DFT results

Li2TaOsO6 (R3) by PBEsol => net magnetization 0.25 μ_B/atom
GdScO3 (P3m1), on the lattice of LaScO3 by PBEsol => net magnetization 1.40 μ_B/atom
NdGa3 (Pm-3m) by r2SCAN => net magnetization 0.00 μ_B/atom
VO2 (P3121) by PBEsol => net magnetization 0.33 μ_B/atom
Sr2HfFeO6 (Fm-3m), +0.8% biaxial strain in the (001) plane by r2SCAN (remark: doubtful) => net magnetization 0.27 μ_B/atom
PVO4 (Cmmm), +2.4% biaxial strain in the (001) plane by r2SCAN => net magnetization 0.00 μ_B/atom
B2 NiMn (Pm-3m) by LDA => net magnetization 2.11 μ_B/atom
WVS4 (P-6m2), +1% biaxial strain in the (0001) plane by optB88-vdW => net magnetization 0.10 μ_B/atom
TiWCo4 (F-43m), -3% uniaxial strain along [110] by PBE => net magnetization 0.27 μ_B/atom
4H-BaSrMn2O6, +1% biaxial strain in the (0001) plane by PBEsol (remark: not the ground state) => net magnetization 0.60 μ_B/atom
SrGdCu10 (P6/mmm) by PBE => net magnetization 0.60 μ_B/atom
MnFe5 (P-3m1), -0.75% biaxial strain in the (0001) plane by LDA => net magnetization 1.78 μ_B/atom
TlVO2F2 (P21) by PBE+U => net magnetization 0.00 μ_B/atom
Co2Pt2SnSb (R3m) by SCAN => net magnetization 0.68 μ_B/atom
V7SbO12 (C2/m) by r2SCAN => net magnetization 0.70 μ_B/atom
Mn2PCl (P3m1), spins ferromagnetic by PBE => net magnetization 1.56 μ_B/atom
Cr2AlAs (P21), +1.5% biaxial strain in the (100) plane by PBEsol => net magnetization 0.26 μ_B/atom
Ba2FeNbO6 (P4/mmm), P4/mmm order with 67% unlike pairs by PBE => net magnetization 0.44 μ_B/atom
NaFeO2 (C2/m) by PBE => net magnetization 0.00 μ_B/atom; vs lab value: NaFeO2 (R-3m): saturation moment per atom 1.25 μB (in a saturating field, pulsed-field magnetization to 25 T)
1T-VTe2 (P-3m1) by PBE+D3(BJ) => net magnetization 0.25 μ_B/atom
RuCu2 (Fm-3m), on the lattice of CoCu2 by PBE => net magnetization 0.58 μ_B/atom
MnNBr (Cmmm), at 6 GPa by HSE06 => net magnetization 1.00 μ_B/atom
GdCuAl (P63/mmc) by PBEsol => net magnetization 2.44 μ_B/atom; vs lab value: GdCuAl (Fe2P type, P-62m): saturation moment per atom 2.33 μB (printed per rare-earth atom)
MnFePd6 (P4/mmm) by PBE => net magnetization 1.10 μ_B/atom